## VW₂MoSi₈ [P4/mmm]
GGA-PBEsol results
bulk modulus: 217 GPa

## SrPt₃Al₂ [P6/mmm]
optB88-vdW results
volume: 19 Å³ per atom
measured: volume 18.02 Å³/atom (293 K, diffraction)

## Hf₃VN₄ [Pmmm]
MACE-MPA-0 (machine-learned potential) results
shear modulus (Hill average): 121.1 GPa
Young's modulus (Hill average): 314.3 GPa
Poisson's ratio (Hill average): 0.297
longitudinal speed of sound in a polycrystal: 5.919 km/s
transverse speed of sound in a polycrystal: 3.180 km/s
elastic Debye temperature: 473.4 K

## RuIr₇ [Fm-3m]
HSE06 results
remark: without LO-TO splitting
highest zone-center phonon: 211 cm⁻¹

## MgO [P4₂/mnm]
r²SCAN+D3(BJ) results
formation energy: -2.9 eV per atom
measured: MgO (periclase, Fm-3m): formation enthalpy -601.7 kJ/mol (298 K, coarse crystals)

## MnP-type ZrTe [Pnma]
HSE06 results
density of states within about 0.4 eV of the Fermi level: 0.354 states/eV per atom

## Ta₂Ru [P4/mmm]
GGA-PBEsol results
calculated band gap: 0.0 eV

## Ti₃SnN₂ [P6₃/mmc]
HSE06 results
remark: doubtful: it includes the strain energy of another functional's geometry
formation energy: -1.3 eV per atom